First-principles data

According to r2SCAN meta-GGA, FeBa₂P₂F (space group P4̄m2) has a maximum local magnetic moment of 3.03 μ_B, a spontaneous magnetization of 0.00 T, an abs((N_↑ − N_↓)/(N_↑ + N_↓)) at EF of 0.0 % and a min(E_non-FM) − EFM of -311 meV per magnetic atom.

At the DFT (PBE) level, CsCl-type cesium bromide (space group Pm3̄m) shows a net magnetic moment μ of 0.00 Bohr magnetons per atom.

According to r2SCAN meta-GGA, Zr₂Ca₂BaO₇ (space group Cmc2₁) has a mean atomic volume of 14.4 Å^3/atom.

According to the free ion's multiplets, EuLa₃O₄Se₂ (space group P3m1) has a 300 K effective moment of the f-block ion in the free-ion limit of 3.1 μ_B.

According to r2SCAN meta-GGA, Co₂Fe₂MnY (space group Imm2) has a net magnetic moment μ of 1.94 Bohr magnetons per atom.

According to r2SCAN meta-GGA, NaCsSiO₃ (space group C2/m) has a net magnetic moment μ of 0.00 Bohr magnetons per atom.

According to r2SCAN meta-GGA, Cu3Mn4ThO12 (space group Im-3) has a ΔEf of -2.00 eV per atom.

At the r²SCAN+rVV10 level, HfSeS (space group P3m1) shows a density of 6.74 g/cm³, a ΔE vs. competing phases of 2 meV/atom and a cohesive energy per atom of 5.83 eV per atom.

According to r2SCAN meta-GGA, AgBa₅Sb₃ (space group P6₃/mcm) has a mean atomic volume of 39.7 Å^3/atom.

At the r²SCAN+D4 level, TaOI2 (space group C2/m) shows a mean atomic volume of 27.4 Å^3/atom. In experiments on it, the volume is 26.61 Å³/atom (293 K, diffraction).

At the DFT (PBE) level, Al₅Ni₂Ce (space group Immm) shows a mean atomic volume of 16.8 Å^3/atom. In the lab, Al5Ni2Ce (Immm) shows a volume of 16.70 Å³/atom (diffraction).

At the GW (G0W0 from HSE06) level, Lu2CdSe4 (space group Fd-3m) (start: HSE06) shows a calculated electronic band gap of 2.20 eV.

At the r²SCAN+rVV10 level, AuCs₂Cl₄ (space group Cmmm) shows a ΔEf of -1.57 eV per atom.

According to HSE06 hybrid DFT, CdF₂ (cadmium fluoride) (space group P3̄m1) has a calculated electronic band gap of 5.02 eV. Experiment gives CdF2 (Fm-3m) a band gap of 7.8 eV (an indirect gap, at an unstated temperature).

According to r²SCAN+U+rVV10, NaMnO2 (space group Pnma) has a density of 4.18 g/cm³. Measurements on NaMnO2 (β, Pmmn) find a density of 4.2 g/cm³.

At the HSEsol level, La₂BrCl₂ (space group C2/m) shows a calculated electronic band gap of 0.70 eV.

At the PBE0 level, AgLuPbF₆ (space group P3̄) shows a calculated min. direct gap of 6.18 eV, a calculated band gap in the presence of spin-orbit coupling of 5.83 eV, a density of 7.98 g/cm³ and a ΔE vs. competing phases of 6 meV/atom.

According to r2SCAN meta-GGA, BiAuK (space group P6₃/mmc) has a density of 7.22 g/cm³, a cohesive energy per atom of 2.52 eV per atom and a DOS at the Fermi level of 0.44 per eV per atom.

At the r²SCAN linear response, Monte Carlo level, NiAs-type manganese bismuth (transition: Curie) shows a Curie point from linear-response theory of 675 K. In the lab, it shows a Curie temperature of 630 K (NiAs type, abrupt first-order transition on heating, with structural change).

At the r2SCAN meta-GGA level, ScHTe (space group P6̄m2) shows a calculated min. direct gap of 0.85 eV.

According to r²SCAN+rVV10, CrCsICl₂ (space group Pnma) has a density of 3.90 g/cm³, a ΔE vs. competing phases of 9 meV/atom and a cohesive energy per atom of 3.33 eV per atom.

According to r2SCAN meta-GGA, wurtzite ZnS (space group P63mc) has a density of 4.13 g/cm³, a ΔE vs. competing phases of -597 meV/atom and a cohesive energy per atom of 3.19 eV per atom. In experiments on ZnS (P63mc), the density is 4.09 g/cm³ (wurtzite 2H, X-ray density). In experiments on ZnS (phase not stated), the cohesive energy is 3.18 eV per atom (bulk 3D crystal).

According to DFT (PBE), Cr₂SiO₆ (space group P4₂/mnm) has a ΔEf of -2.10 eV per atom.

At the r²SCAN+U level, FeK₂CsO₄ (space group I4̄2m) shows a mean atomic volume of 20.1 Å^3/atom.

At the G0W0 from r²SCAN level, K2B12H12 (space group Fm-3) shows a calculated direct QP gap (G₀W₀+SOC) of 8.23 eV and a calculated difference between the direct and fundamental band gaps (G0W0+SOC) of 0.00 eV.

According to DFT (PBE), AuK₃Se₂ (space group R3̄c) has a ΔEf of -0.99 eV per atom.

At the r²SCAN+rVV10 level, LaCaI₄ (space group Imma) (spin polarisation off) shows a density of 4.69 g/cm³, a cohesive energy per atom of 3.72 eV per atom and a DOS at the Fermi level of 0.412 per eV per atom.

According to DFT (PBE), monoclinic Ni₄B₃ has a bulk elastic modulus of 219 GPa.

At the r²SCAN+U level, V₂Ni₇O₁₁ (space group Cm) shows a mean atomic volume of 9.8 Å^3/atom.

According to r2SCAN meta-GGA, BiNiLa (space group F4̄3m) has a shear modulus μ of 40 GPa and an E-modulus of 103 GPa.

At the DFT (PBEsol) level, LaPdSnGe2 (space group P4mm) shows a ΔEf of -0.71 eV per atom.

At the r2SCAN meta-GGA level, OsRe₃Hf₉Y (space group P6₃/mmc) shows a net magnetic moment μ of 0.00 Bohr magnetons per atom.